{"formula": "MoVS4", "sg": "P-3m1", "case": "+0.5% uniaxial strain along [1-100]", "xc": "PBE+D3(BJ)", "V/N [Å³/atom]": 17}
{"formula": "ZnSnTe2", "sg": "Cm", "xc": "DFT-PBEsol", "V/N [Å³/atom]": 27}
{"formula": "LaYO3", "sg": "P3m1", "case": "-2% uniaxial strain along [0001]", "xc": "MACE-MPA-0 (machine-learned potential)", "V/N [Å³/atom]": 15}
{"formula": "Sr2Ti2Ir4Ga", "sg": "C2/m", "xc": "optB88-vdW", "V/N [Å³/atom]": 21}
{"formula": "nickel tungsten oxide", "sg": "P2/c", "case": "uniaxial [001] strain of -2.4%", "xc": "DFT-PBEsol", "V/N [Å³/atom]": 10, "observed": "unstrained NiWO4 (P2/c): volume 10.65 Å³/atom (diffraction)"}
{"formula": "Nb2HfN3", "sg": "P4/mmm", "case": "P = 3 GPa", "xc": "DFT-PBEsol", "V/N [Å³/atom]": 11}
{"formula": "Ru2Mo2CN3", "sg": "P3m1", "case": "P = 4 GPa", "xc": "PET-OMAD-S (machine-learned potential)", "V/N [Å³/atom]": 10}
{"formula": "cadmium monosulfide", "sg": "P-6m2", "xc": "PBE+D3(BJ)", "V/N [Å³/atom]": 20, "observed": "CdS (F-43m): volume 24.81 Å³/atom (diffraction)"}
{"formula": "alpha-germanium", "case": "P = 1.5 GPa", "xc": "GFN1-xTB (tight binding)", "V/N [Å³/atom]": 24, "observed": "Ge (Fd-3m) at ambient pressure: volume 22.63 Å³/atom (diffraction)"}
{"formula": "Sr2ZrTiO6", "sg": "P4/mmm", "xc": "DFT-r2SCAN", "V/N [Å³/atom]": 13}
{"formula": "InNa5Ge2", "sg": "P21/m", "case": "uniaxial [100] strain of +0.8%", "xc": "DFT-PBEsol", "V/N [Å³/atom]": 28}
{"formula": "Sc2BiAlO6", "sg": "R3", "case": "-2% uniaxial strain along [0001]", "xc": "SevenNet-0 (machine-learned potential)", "V/N [Å³/atom]": 12}